Simulation summary

[DFT-PBEsol] α-Sn2P2O7, -1.5% (001) biaxial strain: distance from tin to the furthest atom in its first coordination sphere = 2.256 Å, εzz (z normal to the (001) plane) = 0.561 %
[DFT-PBE] TiV4Si3 in I4/mcm: cell parameter a = 9.537 Å, c lattice constant = 4.729 Å
[DFT (r2SCAN)] Ga7Te10 in R32, at a pressure of 4 GPa: cell parameter a = 13.91 Å, c lattice constant = 17.48 Å, crystallographic density Dx = 6.001 g/cm3, average nearest-neighbor distance ⟨dNN⟩ = 2.565 Å, minimum distance from Te to its nearest neighbors = 2.540 Å, distance from tellurium to the furthest atom in its first coordination sphere = 2.644 Å [measured: Ga7Te10 (R32) at ambient pressure: a = 14.323, c = 17.855 Å (diffraction)]
[DFT-PBEsol] SnHfSe4 in Cmmm: electronic DOS in a window of about ±0.2 eV centered on the Fermi energy = 0.219 states/eV per atom
[PBEsol+D3(BJ)] Ga4Se3S in P3m1, [1-100] axis strained uniaxially by +1%: reciprocal of the direction-averaged inverse hole effective mass = 0.218 mₑ
[r2SCAN+D3(BJ)] NbMo3Se8 in Pmm2, biaxially strained by -2.25% in the (001) plane, cell otherwise fixed (remark: doubtful): electronic DOS in a window of about ±0.4 eV centered on the Fermi energy = 0.259 states/eV per atom
[DFT-PBEsol] PbZrO3 in P4mm, +2% biaxial strain in the (001) plane: cell volume per atom = 14.7 A^3/atom [measured: unstrained PbZrO3 (Pbam): volume = 14.27 Å³/atom (100 K, diffraction)]
[PBE+D3(BJ)] AuInO2 in P3m1: cell volume per atom = 16.5 A^3/atom
[DFT-PBEsol] Heusler MnNi2Ge in Fm-3m, -1.5% uniaxial strain along [001]: crystallographic density Dx = 8.717 g/cm3, average nearest-neighbor distance ⟨dNN⟩ = 2.475 Å, minimum distance from Ge to its nearest neighbors = 2.475 Å, distance from germanium to the furthest atom in its first coordination sphere = 2.475 Å, average Poisson strain = 0.755 %
[MACE-MPA-0 (machine-learned potential)] Hf4CNS2 in P-3m1: cell volume per atom = 14.7 A^3/atom
[DFT-PBE] Ba2TiSnO6 in P4mm: cell volume per atom = 14.2 A^3/atom
[DFT-PBEsol] HfTa3Cr2C6 in C2, AFM stacking of FM (001) layers: total magnetic moment per atom = 0.00 μB/atom